DFT results

When cubic red copper oxide (Cu2O) [Pn-3m, No. 224] is calculated with GGA-PBE, the V/N is 13.2 Å3/atom. As measured, it has a volume of 12.96 Å³/atom (diffraction).

We ran GGA-PBEsol on rhombohedral ZrTaNbVC4 [R3m, No. 160] and found that its V/N is 10.8 Å3/atom.

We ran r²SCAN on rhombohedral V6Bi3Sb [R3m, No. 160] and found that its V/N is 18.7 Å3/atom.

When Sr4Nb2TiPbO12 [P4/mmm] is calculated with MACE-MPA-0 (machine-learned potential), the V/N is 14.5 Å3/atom.

We ran GGA-PBEsol on AgBa3N [P63/mmc] and found that its V/N is 32.5 Å3/atom.

When rhombohedral ScInO3 [R3c, No. 161] is calculated with GGA-PBEsol, the V/N is 12.1 Å3/atom.

When tetragonal SrCaHfSnO6 [I-4, No. 82] is calculated with MACE-MPA-0 (machine-learned potential), the V/N is 13.4 Å3/atom.

When trigonal In2GaB3N3P3 [P31m, No. 157] is calculated with GGA-PBE, the V/N is 13.4 Å3/atom.

We ran GGA-PBE on orthorhombic SnBi2S3 [Immm, No. 71] and found that its V/N is 25.3 Å3/atom.

We ran LDA on rhombohedral In2TeSe [R3m, No. 160] and found that its V/N is 31.1 Å3/atom.

When rock-salt zinc monoxide [Fm-3m, No. 225] is calculated with SevenNet-l3i5 (machine-learned potential), the V/N is 10.2 Å3/atom. Experimentally, ZnO (P63mc) has a volume of 11.90 Å³/atom (293 K, diffraction).

We ran rigid-ion Morse (force field) on orthorhombic ZrSi2O6 [C222, No. 21] and found that its V/N is 17.7 Å3/atom.

When tetragonal WAs [I4_1md, No. 109] is calculated with LDA, the V/N is 15.8 Å3/atom.

We ran MACE-MPA-0 (machine-learned potential) on trigonal Ni2In3 [P-3m1, No. 164] and found that its V/N is 18.3 Å3/atom. Measurements on it find a volume of 17.65 Å³/atom (diffraction).

When wurtzite cadmium(II) telluride [P6_3mc, No. 186] is calculated with Stillinger-Weber (force field), the V/N is 34.4 Å3/atom. Experimentally, CdTe (F-43m) has a volume of 34.01 Å³/atom (diffraction).

When orthorhombic disodium triselenide (Na2Se3) [Cmc2_1, No. 36] is calculated with r2SCAN+rVV10, the V/N is 24.0 Å3/atom.

When trigonal SnSi3C4 [P3m1, No. 156] is calculated with GGA-PBEsol, the V/N is 11.7 Å3/atom.

We ran SevenNet-l3i5 (machine-learned potential) on rhombohedral copper aluminium ditelluride (CuAlTe2) [R-3m, No. 166] and found that its V/N is 22.4 Å3/atom.

When wurtzite gallium monophosphide [P6_3mc, No. 186] is calculated with GGA-PBE, the V/N is 20.8 Å3/atom. Experiment gives GaP (F-43m) a volume of 20.24 Å³/atom (diffraction).

When monoclinic YScAl4N6 [Pm, No. 6] is calculated with PET-MAD-S 1.6 (machine-learned potential), the V/N is 10.5 Å3/atom.

We ran PET-MAD-S 1.6 (machine-learned potential) on hexagonal Ta2NbN3 [P-62c, No. 190] and found that its V/N is 11.5 Å3/atom.

When Ga3PAs2 [Pmn21] is calculated with GGA-PBEsol, the V/N is 21.8 Å3/atom.

We ran r2SCAN+rVV10 on trigonal MgZnO2 [P3m1, No. 156] and found that its V/N is 11.7 Å3/atom.

We ran GGA-PBEsol on Fe2P-type Pt2Ge [P-62m, No. 189] and found that its V/N is 15.2 Å3/atom.

When hexagonal tungsten mononitride (WN) [P6_3mc, No. 186] is calculated with GGA-PBEsol, the V/N is 11.5 Å3/atom. When WN (P-6m2) is measured, the volume is 10.23 Å³/atom (diffraction).

We ran GGA-PBEsol on rhombohedral YInAlGaO6 [R3, No. 146] and found that its V/N is 11.2 Å3/atom.

We ran GGA-PBEsol on monoclinic Mg2AlInP2O10 [P2_1, No. 4] and found that its V/N is 13.3 Å3/atom.

We ran MACE-MPA-0 (machine-learned potential) on tetragonal ThCo2As2 [P4/nmm, No. 129] and found that its V/N is 16.4 Å3/atom.

We ran MACE-MPA-0 (machine-learned potential) on trigonal Al2GaB3N3P3 [P31m, No. 157] and found that its V/N is 11.9 Å3/atom.

When trigonal Sn2SSe3 [P-3m1, No. 164] is calculated with PBE+D3(BJ), the V/N is 24.7 Å3/atom.

We ran GFN1-xTB (tight binding) on orthorhombic InGaAl2PAs3 [Amm2, No. 38] and found that its V/N is 23.0 Å3/atom.

We ran GFN1-xTB (tight binding) on tetragonal InGa5Al2P8 [I-4, No. 82] and found that its V/N is 22.5 Å3/atom.